Calculated properties

| formula | symmetry | system | measured | theory | remark | result |
|---|---|---|---|---|---|---|
| ordered InP₀.₇₅As₀.₂₅ | Cm | biaxially strained by +1% in the (010) plane | - | GGA-PBEsol | - | average volume per atom 26.4 Å³/atom |
| SbB3N4 | Pmm2 | - | - | GFN1-xTB (tight binding) | - | average volume per atom 13.4 Å³/atom |
| TiZr2MoB8 | Pmmm | - | - | GGA-PBEsol | - | average volume per atom 9.2 Å³/atom |
| HfPtS4 | P2/m | -4.5% uniaxial strain along [001], other dimensions held | - | PBE+D3(BJ) | - | computed Eg 0.51 eV |
| CdZnS2 | P3m1 | - | - | PBEsol+D3(BJ) | - | relative energy E_rel (reference: R3m structure) 3.01 meV per atom |
| WNb₂ | P3̄m1 | (0001) plane strained biaxially by +1%, remaining dimensions unchanged | - | GGA-PBEsol | - | density of states within about 0.2 eV of the Fermi energy 0.918 states/eV per atom; total energy per atom referenced to zero strain 5.134 meV per atom; average in-plane stress (tensile positive) 4.600 GPa |
| Sr₂CaHf₂O₇ | I4mm | - | - | GGA-PBE | - | heat of formation -3.26 eV atom⁻¹ |
| cubic SrMnO₃ | - | - | SrMnO3 (P63/mmc): volume = 11.64 Å³/atom (diffraction) | GGA-PBEsol | not the ground state | average volume per atom 10.9 Å³/atom |